Calculated properties

At the vdW-DF-cx level, CoAg2Al5 (space group P-3m1) shows a theoretical band gap of 0.0 eV.
According to WC, KAgH2O2 (space group Amm2) has a theoretical band gap of 0.0 eV.
At the SCAN level, HfRu3 (space group Pm-3m) shows a theoretical band gap of 0.0 eV.
At the DFT-PBEsol level, aluminum orthoniobate (AlNbO4) (space group P-4m2) shows a theoretical band gap of 2.2 eV.
At the DFT-PBE level, TaMoSe4 (space group P-3m1) (under biaxial strain of -1.5% in the (0001) plane) shows a theoretical band gap of 0.0 eV.
According to PBE0, CdInAlO4 (space group R3m) (on the lattice of MgInAlO4) has a theoretical band gap of 3.8 eV.
According to HSE06@PBE, Ca2HfSnO6 (space group I4/m) (constrained to the Sr2HfSnO6 lattice) has a theoretical band gap of 5.1 eV.
According to DFT-HSE06, cubic tripotassium antimonide has a theoretical band gap of 1.5 eV. In experiments on it, the band gap is 1.4 eV (cubic, p-type).
At the DFT-r2SCAN level, TiNbC (space group P3m1) (-0.5% biaxial strain in the (0001) plane) shows a theoretical band gap of 0.0 eV.
According to DFT-PBE, Mg2GeSiO6 (space group R3) (R3 site ordering, fraction of unlike pairs = 75%) has a theoretical band gap of 3.3 eV.
At the DFT-HSE06 level, NaYAsBr (space group R3m) (under biaxial strain of -2% in the (0001) plane) shows a theoretical band gap of 2.5 eV.
According to PW91, gold diantimonide (AuSb2) (space group Pa-3) has a theoretical band gap of 0.0 eV. When it is measured, the band gap is 0 eV (a metal, no gap).
According to DFT-PBEsol, SnMoO5 (space group Amm2) (at a pressure of 5 GPa) has a theoretical band gap of 0.0 eV.
At the DFT-PBEsol level, a sheet of MnBiSbTe4 shows a theoretical band gap of 0.3 eV.
At the DFT-PBEsol level, Pb5SiC2 (space group P3m1) (under biaxial strain of -0.75% in the (0001) plane) shows a theoretical band gap of 0.0 eV.
According to LAK, HfZrSi2Se8 (space group Pmm2) (at 7.5 GPa) has a theoretical band gap of 0.0 eV.
At the DFT-PBEsol level, 3C-SiC (space group F-43m) (+1.2% uniaxial strain along [001]) shows a theoretical band gap of 1.2 eV. Measurements on unstrained SiC (β (cubic, 3C), F-43m) find a band gap of 2.3 eV.
At the DFT (LDA) level, HfNbAl6 (space group C2/m) shows a theoretical band gap of 0.0 eV.
According to HSE06@PBE, WMoTe4 (space group P-6m2) (sheared by +1.2% between the [1-100] and [0001] axes) has a theoretical band gap of 1.1 eV.
According to HSE06@PBE, AsIn3O6 (space group R3) has a theoretical band gap of 2.8 eV.
At the DFT-PBEsol level, B20 CoSi (space group P213) (-0.5% biaxial strain in the (001) plane) shows a theoretical band gap of 0.0 eV.
According to rev-vdW-DF2, Al2B4N5As (space group Amm2) has a theoretical band gap of 0.0 eV.
At the DFT-PBEsol level, Pt4GeSi3 (space group Pm) (-1.5% uniaxial deformation along [010]) shows a theoretical band gap of 0.0 eV.
At the PBE0@PBE level, Li2NbBiO6 (space group R3) shows a theoretical band gap of 3.5 eV.